Simulation summary

## ZrO2 in Pca21, +1.2% shear strain between [001] and [010]
ωB97X results
calculated band gap: 10.7 eV
experiment: ZrO2 (phase not stated): band gap = 5.8 eV (gate oxide)

## 3C-SiC in F-43m, +1.5% biaxial strain in the (111) plane
HSE results
calculated band gap: 2.1 eV
experiment: unstrained SiC (F-43m): band gap = 2.3 eV

## ordered Mg0.25Zn0.75SiO3 in C2
r²SCAN results
calculated band gap: 4.3 eV

## TiRuTe in F-43m
HSE results
calculated band gap: 1.7 eV

## La2SrIn in P4/mmm
r²SCAN results
calculated band gap: 0.0 eV

## WSiO4 in I41md
SOGGA results
calculated band gap: 0.3 eV

## ScTiPt2 in Pmma
rMS-RPBEl results
calculated band gap: 0.0 eV

## orthorhombic dicadmium stannate, under biaxial strain of -1.2% in the (100) plane
HSE results
calculated band gap: 2.1 eV

## TlScF6 in R-3, +2.4% [0001] uniaxial strain
M06-SX results
calculated band gap: 6.7 eV

## FrRb2Ag3As2 in R-3m
MS0 results
calculated band gap: 1.5 eV

## VNb2 in I4/mmm
HSE results
calculated band gap: 0.0 eV

## KLa2NbO6 in C2/m, -1.5% biaxial strain in the (010) plane
evGW0@r2SCAN results
calculated band gap: 5.9 eV

## SrMg2Ti2O7 in Imm2, external pressure of 12 GPa
GW (G₀W₀@PBE) results
calculated band gap: 3.8 eV

## MgAg2SiS4 in I-42m
HSE results
calculated band gap: 2.7 eV

## dinitrogen oxide in Pnma
GW (G₀W₀@PBEsol) results
calculated band gap: 10.7 eV

## NbWVC3 in Amm2
DFT-LDA results
calculated band gap: 0.0 eV